| Crystal | Symmetry | Method | Remark | E_f [eV atom⁻¹] | experimental value |
|---|---|---|---|---|---|
| HgCr2Se4 | Fd-3m | revPBE+D3 | D3 may have made this false | -0.5 | - |
| orthorhombic Ba2YInTe5 | Cmc21, no. 36 | rVV10 | - | -1.3 | - |
| Ba2In2Se5 | Pbca | BLYP | - | -1.3 | - |
| alpha-aluminium hydride | - | LDA | - | -0.1 | formation enthalpy -11 kJ/mol (298 K, polymeric solid) |
| wurtz-stannite Li2CdGeS4 | - | SCAN | - | -1.0 | - |
| B33 HfPt | Cmcm | r2SCAN, corrected for spin-orbit coupling | - | -1.2 | formation enthalpy -226 kJ/mol (experimental value quoted from Gachon et al.) |
| galenobismutite (PbBi2S4) | - | RPBE | it relaxed far from the starting structure | -0.4 | - |
| trigonal Mn4Nb2O9 | P-3c1, no. 165 | PBE+D3 | D3 may have made this false | -2.1 | - |
| monoclinic In6S7 (hexaindium heptasulfide) | P21/m, no. 11 | revTPSS | - | -0.5 | - |
| rock-salt europium(II) selenide | - | LDA | - | -2.1 | formation enthalpy -392.4 kJ/mol, or -2.033 eV/atom (rock-salt, 298 K) |
| ReB4 | P63/mmc | rVV10 | - | -0.1 | - |
| pyrite-type platinum diantimonide | - | SCAN | - | -0.6 | formation enthalpy -161 kJ/mol, or -0.556 eV per atom (at 298 K, by direct synthesis calorimetry) |
| IrS2 | Pnma | RPBE | - | -0.3 | formation enthalpy -138 kJ/mol |
| Heusler Co2TiSi | - | r2SCAN+rVV10 | - | -0.7 | formation enthalpy -245 kJ/mol (give or take 0.018, at 298 K, by direct synthesis calorimetry) |
| tetragonal HgF (mercury(I) fluoride) | I4/mmm, no. 139 | PBE | - | -1.2 | formation enthalpy -485.34 kJ/mol for Hg2F2 (298 K) |
| orthorhombic Fe4O5 | Cmcm, no. 63 | revTPSS | - | -1.1 | - |
| m-lithium metazirconate | - | BLYP | - | -2.9 | formation enthalpy -1762 kJ/mol (298 K, Kubaschewski's thermochemical tables) |
| CsCl-type cesium bromide | Pm-3m, no. 221 | optB88-vdW | - | -1.9 | formation enthalpy -405.8 kJ/mol (298.15 K, evaluated thermochemical data) |
| chalcopyrite cadmium tin arsenide | - | PBE0 | - | -0.2 | formation enthalpy -60.7 kJ/mol |
| cubic ZrW2O8 (zirconium tungstate) | P213, no. 198 | vdW-DF2 | - | -2.9 | - |
| rhombohedral RbClO3 (rubidium chlorate) | R3m, no. 160 | PBEsol | - | -0.8 | formation enthalpy -392.4 kJ/mol (298 K) |
| orthorhombic ErSi (erbium monosilicide) | Cmcm, no. 63 | r2SCAN+D3 | - | -0.9 | - |
| half-Heusler HfPtSn | - | OFR2 | - | -1.0 | - |
| RbOs2O6 | Fd-3m | r2SCAN+D4 | - | -1.4 | - |